According to MACE-MPA-0 (machine-learned potential), InGaNAs [P3m1] has a Voigt–Reuss–Hill shear modulus of 29.81 GPa, a Hill-averaged Young's modulus of 78.66 GPa, an elastic stiffness coefficient c11 of 123.3 GPa, an elastic stiffness coefficient c12 of 57.94 GPa, an elastic stiffness coefficient c13 of 44.48 GPa and an elastic stiffness coefficient c33 of 114.2 GPa.
At the PBE level, rock salt silver fluoride (+1% equibiaxial strain in (110), other strain components zero) (remark: doubtful) shows a near-Fermi-level density of states (DOS, window half-width ≈ 0.2 eV) of 0.174 states/eV per atom.
At the PET-OMat-S (machine-learned potential) level, ScV2N2I [P-6m2] shows an average volume per atom of 14.2 Å³ per atom.
According to SevenNet-0 (machine-learned potential), Ca2SbPS6 [Fm-3m] has a lowest zone-centre optic mode frequency (negative when imaginary) of -217.7 cm⁻¹.
At the PBE+D3(BJ) level, TiMoSe4 [P-6m2] (+2% uniaxial strain along [0001]) shows an energy relative to the unstrained structure of 0.914 meV/atom and a longitudinal stress in uniaxial tension (+) or compression (−) of 0.960 GPa.
According to PBEsol, SnSi5Ge6 [Pmm2] (-1.5% axial strain in the [010] direction) (remark: doubtful: the gap is so narrow that the bands may be inverted) has a directional harmonic mean hole mass ⟨1/mh*⟩⁻¹ of 0.208 m_0.
According to PBE, PtNi3GeSi3 [Pm] has a near-Fermi-level density of states (DOS, window half-width ≈ 0.2 eV) of 0.310 states/eV per atom.
At the PBE+D3(BJ) level, Sb4S4BrI3 [Pm] shows an average volume per atom of 28.2 Å³ per atom.
When unstrained SnTe (NaCl type, Fm-3m) is measured, the band gap is 0.3 eV. At the r2SCAN level, NaCl-type tin telluride (+1.6% axial strain in the [110] direction) shows a calculated band gap of 0.00 eV.
Experiment gives SrGaSnH (P3m1) a volume of 22.59 Å³/atom (diffraction). At the MACE-MPA-0 (machine-learned potential) level, SrGaSnH [P3m1] shows an average volume per atom of 21.9 Å³ per atom.
According to PET-MAD-S 1.6 (machine-learned potential), AgCu2Sn [P3m1] has an enthalpy of formation of 0.13 eV atom⁻¹.
At the LDA level, Co4GeSi3 [R3] (at 4 GPa) shows a unit cell dimension a of 6.183 Å, a lattice constant c of 7.619 Å, a density of 7.755 g/cm3, a mean NN distance of 2.290 Å, a shortest Co–neighbor distance in the first coordination shell of 2.279 Å and a maximum distance from Co to its first-shell neighbors of 2.725 Å.
When LiInTe2 (I-42d) is measured, the band gap is 1.5 eV (tetragonal, direct). At the GW (G₀W₀@PBE) level, chalcopyrite lithium indium telluride shows a calculated band gap of 2.33 eV.
At the PBEsol level, InAlO3 [R32] (remark: without LO-TO splitting) shows a highest-frequency Γ mode without LO–TO splitting of 668 cm⁻¹.
At the PBE+D3(BJ) level, ZnSiN2 [R3m] (+1.6% biaxial strain in the (0001) plane) (remark: without LO-TO splitting) shows a highest-frequency Γ mode without LO–TO splitting of 988 cm⁻¹.
According to PBE+rVV10L, a sheet of WMoS2Se2 (+1.6% biaxial strain in its plane) (remark: doubtful) has a VBM depth below vacuum of 5.35 eV.